First-principles data

Crystal, Space group, System, Functional, Remark, Result, expt.
CHN5O3, "Cc, monoclinic", -2.4% axial strain along [001] at fixed cross-section, DD-r2SCANH, -, calculated smallest direct gap 7.007 eV, -
barium tungstate, "I4_1/amd, tetragonal", -, GW (G₀W₀@r2SCAN), -, calculated smallest direct gap 7.140 eV, -
tin(II) telluride, "Pnma, orthorhombic", "biaxial ε∥ = +2.4%, (100) plane", r2SCAN-L, -, calculated smallest direct gap 0.826 eV, unstrained SnTe (Fm-3m): band gap 0.2 eV
rubidium monoxide, "R-3m, rhombohedral", -, HISS+SOC, doubtful: it relaxed to a cell whose proportions differ from the given one's by over 8%, calculated smallest direct gap 2.506 eV, -
Cd2Hf3O8, "C2/m, monoclinic", -, SCAN+rVV10, -, calculated smallest direct gap 3.696 eV, -
In2Ga2BAs5, "Cm, monoclinic", uniaxial [100] strain of -1%, hybrid DFT (HSE06), -, calculated smallest direct gap 0.980 eV; strain energy 1.131 meV/atom; applied uniaxial stress (σ > 0 for tension) -1.395 GPa, -
Mo2SSe2Te, "P3m1, trigonal", "biaxial ε∥ = +2%, (0001) plane", optB88-vdW, doubtful: the gap is so narrow that the bands may be crossed or inverted, calculated smallest direct gap 0.490 eV, -
LiSbS2, "Pnma, orthorhombic", pressurized to 3 GPa, GW (G₀W₀@PBEsol), -, calculated smallest direct gap 2.541 eV; median of the optical transition energies 5.145 eV, -
NaLi2Rh3S6, "R-3, rhombohedral", uniaxial [0001] strain of +0.8%, DFT (LDA), -, calculated smallest direct gap 0.933 eV, -
Ba2BiTaO6, C2/m, -, GW (G₀W₀@HSE06), -, calculated smallest direct gap 3.910 eV; median of the optical transition energies 8.368 eV, "Ba2BiTaO6 (R-3): band gap 3.2 eV (film, 40 nm, optical absorption)"
chalcopyrite ZnGeAs2, I-42d, -, PBEsol+D3(BJ), doubtful: the gap is so narrow that the bands may be crossed or inverted, calculated smallest direct gap 0.121 eV, band gap 1.15 eV
In2SSe2, R3m, on the lattice of Sb2SSe2, r2SCAN-L, -, calculated smallest direct gap 0.873 eV, -
K4HClBr2, "P2/m, monoclinic", -, WC, -, calculated smallest direct gap 4.009 eV, -
C2H2N2O, "Pnma, orthorhombic", -, evGW0@r2SCAN, -, calculated smallest direct gap 8.011 eV, -
MgZn4Se2Te3, "R3m, rhombohedral", -, DFT (r2SCAN), -, calculated smallest direct gap 1.152 eV, -
CdHfF6, R-3, -, M06-SX, -, calculated smallest direct gap 9.302 eV, -
scheelite calcium tungsten oxide, -, -, DFT (r2SCAN), -, calculated smallest direct gap 4.490 eV, -
CB4Cl6O, "R3m, rhombohedral", pressurized to 1.5 GPa, HSE06+D3, -, calculated smallest direct gap 5.373 eV, -
Cd3Hg2ZnTe6, P3m1, "+2.4% biaxial strain in the (0001) plane, other dimensions held", DFT (r2SCAN), -, calculated smallest direct gap 0.272 eV, -
ordered Ge0.5Si0.5C, "R3m, rhombohedral", -, hybrid DFT (HSE06), -, calculated smallest direct gap 2.949 eV, -
CsLiO8BrCl, "R3m, rhombohedral", -, hybrid DFT (HSE06), -, calculated smallest direct gap 4.766 eV; median of the optical transition energies 13.62 eV, -
In3Al2PSb4, C2, -, sX-LDA, -, calculated smallest direct gap 0.664 eV; median of the optical transition energies 3.306 eV, -
C4H7BrINTe2, "Cc, monoclinic", +2% axial strain along [001] at fixed cross-section, PBE0-1/3, "doubtful: a control may not isolate what it is meant to, or may not be quite as described", calculated smallest direct gap 4.080 eV, -
CdScSbS, "R3m, rhombohedral", -, hybrid DFT (HSE06), -, calculated smallest direct gap 1.142 eV, -